First-principles data

When Tc (P63/mmc) is measured, the bulk modulus is 278 GPa (hcp, polycrystal, 298 K). When hcp Tc in P63/mmc is calculated with BLYP, the bulk modulus B_0 is 264 GPa.
In experiments on TiCr2 (P63/mmc), the volume is 14.05 Å³/atom (diffraction). We ran r²SCAN on C14 TiCr2 and found that its atomic volume is 13 Å³/atom.
We ran HSE06 on Pd2Si in P-62m and found that its net magnetic moment μ is 0.0 μ_B/atom.
In the lab, PbBi2S4 (Pnma) shows a bulk modulus of 43.9 GPa (galenobismutite, single crystal, single-crystal X-ray diffraction). We ran B3LYP, Reuss's bound, as under hydrostatic pressure on PbBi2S4 in Pnma (remark: it relaxed far from the starting structure) and found that its bulk modulus B_0 is 20 GPa.
When CaB6 (Pm-3m) is measured, the formation enthalpy is -28.6 kcal/mol (298 K). When CaB6 in Pm-3m is calculated with revPBE, the formation energy per atom is -0.4 eV/atom.
Measurements on NaBr (Fm-3m) find a zone-centre TO phonon of 134 cm⁻¹ (infrared reflectivity oscillator fit). When rocksalt NaBr in Fm-3m is calculated with r2SCAN-L, the TO phonon frequency at Γ is 140 cm-1.
In experiments on ZnGa2O4 (Fd-3m), the highest zone-centre phonon is 714 cm⁻¹ (Raman). When ZnGa2O4 spinel is calculated with PET-OMAD, harmonic, on a structure that the potential relaxed and DFT didn't (remark: without LO-TO splitting), the highest optical phonon frequency at Γ is 677 cm-1.
In the lab, Ba5Ta4O15 (P-3m1) shows a volume of 14.29 Å³/atom (298 K, diffraction). We ran vdW-DF-cx on hexagonal perovskite Ba5Ta4O15 and found that its atomic volume is 14 Å³/atom.
Experimentally, ZrAg (P4/nmm) has a volume of 19.85 Å³/atom (diffraction). We ran MACE-MPA-0 (a learned potential that was trained on PBE), at its own relaxed structure and not DFT's on B11 ZrAg and found that its atomic volume is 20 Å³/atom.
In experiments on Re2P (Pnma), the bulk modulus is 304 GPa (powder). When Re2P in Pnma is calculated with HSE06+D3, the bulk modulus B_0 is 368 GPa.
When cochromite (CoCr2O4) (on the r2SCAN+U structure) is calculated with r2SCAN+U with independent particles and HSE06's gap, at long wavelengths, the real part of the refractive index is 2.14 and the birefringence Δn is 0.000.
We ran rev-vdW-DF2 on cubic TlMnCl3 and found that its G (polycrystalline average) is 18.7 GPa, its E (polycrystalline average) is 48.3 GPa, its polycrystalline Poisson's ratio ν is 0.290, its elastic stiffness coefficient c11 is 65.4 GPa, its elastic stiffness coefficient c12 is 24.9 GPa and its elastic stiffness coefficient c13 is 24.9 GPa.